First-principles data

Compound & Space group & Case & expt. & Functional & Remark & Result \\
\hline
monoclinic WGeSi & C2/m & -2.4% biaxial strain in the (010) plane & - & r2SCAN & - & a 12.35 Å; b-axis lattice constant 3.314 Å; cell length c 8.425 Å; mass density 11.45 g cm⁻³; mean nearest-neighbour distance 2.563 Å; distance from germanium to the closest atom in its first coordination shell 2.566 Å \\
MgMnTe2 & P-3m1 & - & - & PET-OMat-S (machine-learned potential) & not the ground state & bulk elastic modulus 47 GPa \\
rhombohedral CdZnTe2 & R3m & - & - & HSE06@PBE & - & calculated Eg 1.6 eV \\
HfCoNiSi2 & Cmme & - & - & PBEsol & - & enthalpy of formation -0.8 eV per atom \\
cubic Ag2Se & Pn-3m & - & Ag2Se (P212121): volume = 19.80 Å³/atom (diffraction) & PBE+D3 & - & average volume per atom 30 Å³ per atom \\
cubic K2InBO4 & F-43m & - & - & PBEsol & - & calculated Eg 2.0 eV \\
tetragonal MgHgS2 & P-4m2 & - & - & PBEsol & - & min. optical phonon freq. at Γ (imag. as negative) 52.89 cm⁻¹ \\
α-cristobalite SiO2 & P4_12_12 & - & - & non-SCC DFTB (tight binding) & - & total energy with respect to the I4/mmm structure -18.50 meV/atom \\
cubic AlIn3P4 & P-43m & - & AlIn3P4 (alloy, P63mc): band gap = 2.05 eV (nanostructure, 300 K, cathodoluminescence) & PBE+D3 & - & calculated Eg 1.2 eV \\
tetragonal LaPd2Ge2 & I4/mmm & -4.5% uniaxial strain along [001], other dimensions held & - & LDA & - & mean density of states in a window of roughly ±0.2 eV centred on EF 0.495 states/eV per atom \\
orthorhombic Ca2In & Pnma & -1% biaxial strain in the (001) plane & unstrained Ca2In (Pnma): volume = 32.53 Å³/atom (diffraction) & PBEsol & - & average volume per atom 30 Å³ per atom \\
monoclinic In3Ga5N8 & Pm & - & - & PET-OMat-S (machine-learned potential) & - & average volume per atom 13 Å³ per atom \\
GeTe & - & sheet & - & LAK & - & electron affinity 3.3 eV \\
trigonal HfSnO4 & P-3m1 & +2% biaxial strain in the (0001) plane & - & rVV10 & - & calculated Eg 1.7 eV \\
Cu4OS & P-43m & - & - & MACE-MPA-0 (machine-learned potential) & - & enthalpy of formation -0.3 eV per atom \\
alpha-Si3N4 & P31c & -1.5% biaxial strain in the (11-20) plane & unstrained Si3N4 (P31c): optical gap = 5.6 eV (powder, diffuse reflectance edge) & PBEsol & - & calculated Eg 4.4 eV \\
orthorhombic Sr4RuMnO8 & Cmmm & - & - & PBE+U & - & a 5.636 Å; b-axis lattice constant 12.48 Å; cell length c 5.635 Å \\
Li2PbPAs & P4mm & - & - & PET-OMAD-S (machine-learned potential) & - & Hill shear modulus 9.92 GPa; Young's modulus (Voigt–Reuss–Hill average) 27.58 GPa; elastic constant C11 53.11 GPa; elastic constant C12 43.52 GPa; elastic constant C13 27.75 GPa; elastic constant C33 70.56 GPa \\
rhombohedral NaAgTa2O6 & R3 & - & - & PBEsol & - & calculated Eg 1.9 eV \\
Ge3S2Se4 & - & two-dimensional (2D) nanosheet & - & LDA & doubtful & WF 5.8 eV \\
rock-salt AgF & Fm-3m & +2.4% uniaxial strain along [001], other dimensions held & - & TPSS & - & average vF 2.212 10⁵ m/s \\
Heusler Ni2MnSn & Fm-3m & - & volume = 13.91 Å³/atom (diffraction) & r2SCAN & - & average volume per atom 14 Å³ per atom \\
hexagonal Ca2AsH & P-6m2 & at 6 GPa & - & SCAN & - & directionally averaged hole effective mass (harmonic mean) 1.096 m0 \\
Ti3MoSi2C6 & C2 & - & - & r2SCAN & - & distance from molybdenum to the closest atom in its first coordination shell 1.989 Å; distance from molybdenum to the furthest atom in its first coordination sphere 2.006 Å \\